First-principles data

Within MACE-MPA-0+D3(BJ) (machine-learned potential), a neutral Al vacancy in Mg2AlNbO6 in R3 (40-atom cell, from the pure elements) is found to have a formation energy of 11.01 eV.
Within DFT (r2SCAN), As(Si) (next to 2 Ni, 3 Si and 4 Ta) in Ni1 Si4 Ta3 in Pm, #6 (6.25% As) is found to have a density of states within about 0.4 eV of the Fermi level of 0.424 states/eV per atom.
Within r²SCAN+D3(BJ), a sheet of In2 Te5 in Cmc21, #36 (2 layers) is found to have a calculated smallest direct gap of 1.394 eV.
1T-SnSe2 in P-3m1, #164 was studied in PBE+D3(BJ), where its formation energy equals -0.37 eV per atom. When SnSe2 (P-3m1) is measured, the formation enthalpy is -120 kJ/mol (298 K, thermochemical tables).